First-principles data

MnOF2 in P4/mmm / SCAN+rVV10 / density of electronic states g(E) within roughly 0.4 eV on either side of the Fermi level 0.346 states/eV per atom / near-EF spin polarization 100 % / largest on-site spin moment 3.074 μ_B
InS (indium(II) sulfide) in Fm-3m / DFT (r2SCAN) / density of electronic states g(E) within roughly 0.4 eV on either side of the Fermi level 0.418 states/eV per atom
NiAgIn4 in P4/nbm, 1:1 superlattice / DFT (r2SCAN) / density of electronic states g(E) within roughly 0.4 eV on either side of the Fermi level 0.453 states/eV per atom
LaZnAl2Ge in I4mm / DFT (LDA) / density of electronic states g(E) within roughly 0.4 eV on either side of the Fermi level 0.459 states/eV per atom
CeCuSi in P63/mmc / optB88-vdW / density of electronic states g(E) within roughly 0.4 eV on either side of the Fermi level 2.571 states/eV per atom / near-EF spin polarization 54.29 % / largest on-site spin moment 0.696 μ_B [observed: ordered moment 1.25 μB (polycrystal, for Ce, 2.5 K, neutron powder diffraction)]
Ta2VMn in P4/mmm / DFT (LDA) / density of electronic states g(E) within roughly 0.4 eV on either side of the Fermi level 0.918 states/eV per atom
NbMoS4 in R3m, 2:2 superlattice / r2SCAN+rVV10 / density of electronic states g(E) within roughly 0.4 eV on either side of the Fermi level 0.358 states/eV per atom
TaTi in P-6m2, 3:3 superlattice / revTPSS / density of electronic states g(E) within roughly 0.4 eV on either side of the Fermi level 1.396 states/eV per atom
RuWCo2 in Pmm2, 1 + 1 superlattice / DFT (LDA) / density of electronic states g(E) within roughly 0.4 eV on either side of the Fermi level 0.999 states/eV per atom / largest on-site spin moment 0.000 μ_B
Zr8NiPtGa2 in P422 / HSE03 / density of electronic states g(E) within roughly 0.4 eV on either side of the Fermi level 0.998 states/eV per atom
Hf2Ti2In2AlGa in Pmm2, 1:1 superlattice / DFT (LDA) / density of electronic states g(E) within roughly 0.4 eV on either side of the Fermi level 0.751 states/eV per atom
LuScSe4 in P4mm, 1:1 superlattice / hybrid DFT (HSE06) / density of electronic states g(E) within roughly 0.4 eV on either side of the Fermi level 0.122 states/eV per atom
Y4AlGaSn4 in Pmmn, 2:2 superlattice / DFT (PBEsol) / density of electronic states g(E) within roughly 0.4 eV on either side of the Fermi level 0.498 states/eV per atom
Rh2PtTi4 in R-3m / LDA (VWN) / density of electronic states g(E) within roughly 0.4 eV on either side of the Fermi level 1.191 states/eV per atom
Cu4Ge2Se3S3 in Pmm2, 1:1 superlattice / DFT (PBEsol) / density of electronic states g(E) within roughly 0.4 eV on either side of the Fermi level 0.177 states/eV per atom
HgSbAs in R3m / OFR2 / density of electronic states g(E) within roughly 0.4 eV on either side of the Fermi level 0.302 states/eV per atom
LaCuAu2 in Cmcm / r2SCAN+SOC / density of electronic states g(E) within roughly 0.4 eV on either side of the Fermi level 0.461 states/eV per atom
Zr2C (dizirconium carbide) in P-3m1 / DFT (PBEsol) / density of electronic states g(E) within roughly 0.4 eV on either side of the Fermi level 0.830 states/eV per atom
Ag4InGa in C2/m, 2 + 2 superlattice / hybrid DFT (HSE06) (remark: doubtful: the k-mesh, or the interpolation on it, may be too coarse) / density of electronic states g(E) within roughly 0.4 eV on either side of the Fermi level 0.254 states/eV per atom
Sr2RuNbO6 in Fm-3m / DFT (r2SCAN) / density of electronic states g(E) within roughly 0.4 eV on either side of the Fermi level 0.253 states/eV per atom / near-EF spin polarization -85.60 % / largest on-site spin moment 0.800 μ_B
Ta6AgAu in P4/mmm, 2 + 2 superlattice / BEEF-vdW / density of electronic states g(E) within roughly 0.4 eV on either side of the Fermi level 0.922 states/eV per atom
Sc4SbAsS2 in R-3m, 1:1 superlattice / MS2 / density of electronic states g(E) within roughly 0.4 eV on either side of the Fermi level 0.406 states/eV per atom
InSn in P4/mmm, 3 + 3 superlattice / HSE12s / density of electronic states g(E) within roughly 0.4 eV on either side of the Fermi level 0.419 states/eV per atom
SmBiO2Br2 in P4mm, 1:1 superlattice / LDA (VWN) (remark: doubtful: the average over energy may be far from the value at the Fermi level itself, and can even change the other way) / density of electronic states g(E) within roughly 0.4 eV on either side of the Fermi level 1.419 states/eV per atom